DFT results

Crystal  Symmetry  System  Functional  Remark  Result  experimental value
rhombohedral ThB<sub>2</sub>C  R-3m, #166  spin-orbit: if heavy  the Boltzmann equation for a metal (on r²SCAN's electron-phonon coupling, with PBEsol's spin-orbit correction)  -  phonon-limited resistivity at 300 K in r2SCAN, with any correction for spin-orbit coupling 16.63 μΩ cm; phonon-limited resistivity at 300 K along the best direction in r2SCAN, with any correction for spin-orbit coupling 14.75 μΩ cm; ratio of the highest to the lowest resistivity by direction in r2SCAN, with any correction for spin-orbit coupling 1.51; mean free path of electrons at 300 K in r2SCAN, with any correction for spin-orbit coupling 14.2 nm; Drude lifetime of the electrons at 300 K 19.0 fs; resistivity at 300 K of a square wire 8 nm wide in r2SCAN, with any correction for spin-orbit coupling 39.4 μΩ cm  -
monoclinic MoNb<sub>3</sub>O<sub>8</sub>  Cm, #8  -  r²SCAN+U with the gap of HSE06, with independent particles  -  film's extinction coefficient k at 248 nm 0.18; film's refractive index n at 248 nm 2.30  -
trigonal ZrGa<sub>2</sub>MgN<sub>4</sub>  P3m1, #156  temperature: 300  Boltzmann equation in PET-MAD, on a structure that the potential relaxed and DFT didn't  -  mean lattice thermal conductivity at 300 K by the Boltzmann equation in a learned potential 31.80 W/(m K); lattice thermal conductivity in its best direction at 300 K by the Boltzmann equation in a learned potential 38.12 W/(m K); lattice thermal conductivity in its worst direction at 300 K by the Boltzmann equation in a learned potential 19.17 W/(m K); ratio of the best direction's lattice thermal conductivity to the worst's at 300 K by the Boltzmann equation in a learned potential 1.99; mean lattice thermal conductivity with one isotope of each element at 300 K by the Boltzmann equation in a learned potential 33.35 W/(m K); mean width of the phonons, as a share of their frequency, at 300 K by the Boltzmann equation in a learned potential 0.86 %  -
orthorhombic InYN<sub>2</sub>  Pna2<sub>1</sub>, #33  -  r2SCAN meta-GGA  -  net magnetic moment 0.0 μB/atom  -
tetragonal Ir<sub>2</sub>MgSc<sub>2</sub>Sb<sub>2</sub>  P-4m2, #115  -  r2SCAN meta-GGA  -  bulk modulus 131 GPa  -
hexagonal TiHf<sub>3</sub>B<sub>4</sub>N<sub>2</sub>  P-6m2, #187  -  DFT (PBEsol)  -  density 10.87 g/cm³; energy above competing phases 43 meV/atom; states at Fermi level 0.22 per eV per atom  -
orthorhombic Pt<sub>3</sub>AgO<sub>6</sub>  Cmmm, #65  -  r2SCAN meta-GGA  the magnetic order is undecided  net magnetic moment 0.1 μB/atom  -
trigonal ordered HfTe<sub>0.75</sub>Se<sub>1.25</sub>  P3m1, #156  temperature: 300, bands: hse06, doping: 20  Boltzmann transport at a constant relaxation time (r²SCAN's bands fitted to HSE06's, with spin-orbit coupling)  -  Seebeck coefficient with 10²⁰ holes per cm³ at 300 K from the bands alone 59 μV/K; conductivity mass with 10²⁰ holes per cm³ at 300 K 0.26 mₑ; complexity factor with 10²⁰ holes per cm³ at 300 K 2.2; peak power factor with holes at 300 K for 10 fs 6.1 μW/(cm K²); peak power factor with holes at 300 K for 10 fs along the best axis 9.1 μW/(cm K²); ratio of the best axis's peak power factor with holes at 300 K to the worst axis's at that doping 138.8  -
CaC7  Cmmm  -  r2SCAN meta-GGA  -  volume 11 Å³/atom  -
tetragonal Nb<sub>2</sub>TaB<sub>2</sub>  P4/mbm, #127  (201) surface plane  r2SCAN meta-GGA  -  surface energy 3.1 J/m2  -
Bi2ZnTiO6  R3  -  HSE06 hybrid DFT  -  volume 13 Å³/atom  -
rhombohedral Sn<sub>6</sub>Zn<sub>7</sub>K<sub>4</sub>Sb<sub>10</sub>  R3c, #161  -  HSEsol  -  net magnetic moment 0.0 μB/atom  -
trigonal Al<sub>2</sub>Os<sub>3</sub>Mn  P-3m1, #164  -  r2SCAN meta-GGA  -  volume 13 Å³/atom  -
triclinic Cd<sub>2</sub>B<sub>2</sub>O<sub>5</sub>  P-1, #2  wavelength: 248, thickness: 2000, diameter: 80, bias: 5, gap: HSE06, bands: semilocal, electron mobility: 100  a photodiode's simulation (drift-diffusion from r²SCAN and HSE06, with an input set by hand)  with an input set by hand  photodiode bandwidth 0.38 GHz; quantum efficiency at 248 nm 90 %; bandwidth-efficiency product 0.34 GHz; saturation current density 94.1 A/cm²  -
tetragonal CdBeGe<sub>2</sub>P<sub>4</sub>  I-4, #82  -  phonons at Γ and the response to a field (r²SCAN)  -  static permittivity, as AMSET was given it 12.1; polar phonon's effective energy 44 meV  -
Cs2Sn2S3  I213  (310) surface  r2SCAN meta-GGA  perhaps lowered by a distortion  surface energy 0.2 J/m2  -
cubic In<sub>12</sub>Cd<sub>12</sub>Na<sub>5</sub>  I-43m, #217  -  r2SCAN meta-GGA  -  bulk modulus 38 GPa  -
trigonal PdBa<sub>2</sub>  P-3m1, #164  (0001) surface plane  r2SCAN meta-GGA  -  surface energy 0.2 J/m2  -
rhombohedral Cu<sub>3</sub>KS<sub>2</sub>  R-3m, #166  -  r²SCAN+rVV10  -  volume 24 Å³/atom  Cu3KS2 (C2/m): volume = 18.23 Å³/atom (diffraction)
monoclinic TaTiYO<sub>6</sub>  P2<sub>1</sub>/c, #14  (11-1) surface plane  r2SCAN meta-GGA  -  surface energy 1.3 J/m2  -
orthorhombic PdCaNa<sub>8</sub>  Cmcm, #63  -  r2SCAN meta-GGA  -  shear modulus 5 GPa; Young's modulus 13 GPa  -
orthorhombic Ir<sub>8</sub>V<sub>2</sub>Nb<sub>3</sub>Ta<sub>3</sub>Ge<sub>8</sub>  Pmm2, #25  -  r2SCAN meta-GGA  -  bulk modulus 208 GPa  -
tetragonal Th<sub>4</sub>Ca<sub>2</sub>P<sub>5</sub>  I4/mmm, #139  -  r2SCAN meta-GGA  -  least plasma energy over polarisations 1.00 eV; ratio of the second-greatest to the greatest of the three principal plasma energies 1; share of sunlight that a flat surface absorbs 54 %; transmittance of daylight through a film 200 nm thick 3 %; plasmonic quality −ε1/ε2 at 555 nm 0.00; reflectance at 555 nm 21 %  -
BeAl2SnAs4  I-42m  temperature: 300  Boltzmann equation in PET-MAD, on a structure that the potential relaxed and DFT didn't  -  mean lattice thermal conductivity at 300 K by the Boltzmann equation in a learned potential 35.89 W/(m K); lattice thermal conductivity in its best direction at 300 K by the Boltzmann equation in a learned potential 37.33 W/(m K); lattice thermal conductivity in its worst direction at 300 K by the Boltzmann equation in a learned potential 33.01 W/(m K); ratio of the best direction's lattice thermal conductivity to the worst's at 300 K by the Boltzmann equation in a learned potential 1.13; mean lattice thermal conductivity with one isotope of each element at 300 K by the Boltzmann equation in a learned potential 38.16 W/(m K); mean width of the phonons, as a share of their frequency, at 300 K by the Boltzmann equation in a learned potential 0.34 %  -